DFT results

compound; symmetry; measured; functional; result
2H epsilon-GaSe; -; C11 105 GPa (ε, single crystal, Brillouin scattering), C12 32.5 GPa (Brillouin scattering by Chiang et al.), C13 12 GPa (295 K, ultrasound), C33 35.1 GPa (Brillouin scattering by Chiang et al.); PET-OMAD-S+D3(BJ) (machine-learned potential); "arithmetic mean of the Voigt and Reuss shear moduli 23.24 GPa; polycrystalline Young's modulus (Hill) 58.19 GPa; elastic stiffness c11 97.23 GPa; elastic stiffness c12 30.82 GPa; elastic stiffness c13 14.95 GPa; elastic stiffness c33 54.90 GPa"
ZnSiN2; P-6m2; -; MACE-MPA-0 (machine-learned potential); "arithmetic mean of the Voigt and Reuss shear moduli 74.12 GPa; polycrystalline Young's modulus (Hill) 198.6 GPa; elastic stiffness c11 246.2 GPa; elastic stiffness c12 182.7 GPa; elastic stiffness c13 169.2 GPa; elastic stiffness c33 341.8 GPa"
orthorhombic CoPtB2; Pmn21; -; MACE-MPA-0 (machine-learned potential); "arithmetic mean of the Voigt and Reuss shear moduli 63.57 GPa; polycrystalline Young's modulus (Hill) 172.2 GPa"
orthorhombic W2SiGe; Pmmm; -; PET-OMat-S (machine-learned potential); "arithmetic mean of the Voigt and Reuss shear moduli 57.77 GPa; polycrystalline Young's modulus (Hill) 157.9 GPa; Hill-averaged Poisson ratio 0.367; longitudinal wave velocity of the polycrystalline aggregate 4.641 km/s; polycrystalline shear wave velocity 2.129 km/s; Debye temperature from elastic constants 288.0 K"